DFT results

γ′-AlPt$_3$ / mBEEF / mean atomic volume: 14.1 Å3/atom
BaFSe$_2$Y in P4/mmm, under biaxial strain of -2% in the (001) plane / r2SCAN / mean atomic volume: 26.2 Å3/atom
AlHf$_4$Ni in I422 / r2SCAN / mean atomic volume: 18.9 Å3/atom
MgS$_3$Zn$_2$ in Cmc2$_1$ / PBEsol / mean atomic volume: 20.3 Å3/atom
CN$_3$Nb$_2$Zr$_2$ in Cmmm / MACE-MPA-0 (machine-learned potential) / mean atomic volume: 11.8 Å3/atom
B33 HfNi / PET-OMAD-S (machine-learned potential) / mean atomic volume: 15.8 Å3/atom
Cu$_2$MgPd$_3$ in P$\bar{3}$m1 / r2SCAN / mean atomic volume: 13.8 Å3/atom
η-AuSn4 in Ccce, -3% uniaxial strain along [100] / MACE-MPA-0 (machine-learned potential) / mean atomic volume: 26.1 Å3/atom; vs observed: unstrained AuSn4 (Aea2): volume = 24.84 Å³/atom (diffraction)
CdPb$_3$SeTe$_3$ in Amm2 / LDA / mean atomic volume: 30.3 Å3/atom
Au$_2$CdSiTe$_4$ in I$\bar{4}$2m / LDA / mean atomic volume: 29.6 Å3/atom
Al$_3$NiRu$_2$ in Cmmm / OFR2 / mean atomic volume: 12.7 Å3/atom
Mg4LiAg2 in R-3m / r2SCAN / mean atomic volume: 20.0 Å3/atom
Mn3FeAl6 in Amm2 / PET-OMat-S (machine-learned potential) / mean atomic volume: 13.0 Å3/atom
BaGaPdSr in R3m / r2SCAN / mean atomic volume: 36.7 Å3/atom
SnS in Cmc21, at 2 GPa / vdW-DF / mean atomic volume: 26.5 Å3/atom; vs observed: SnS (Pnma) at ambient pressure: volume = 24.54 Å³/atom (diffraction)
bismuth antimonate (BiSbO$_4$) in Cmc2$_1$ / r2SCAN / mean atomic volume: 13.3 Å3/atom; vs observed: BiSbO4 (C2/c): volume = 12.86 Å³/atom (293 K, diffraction)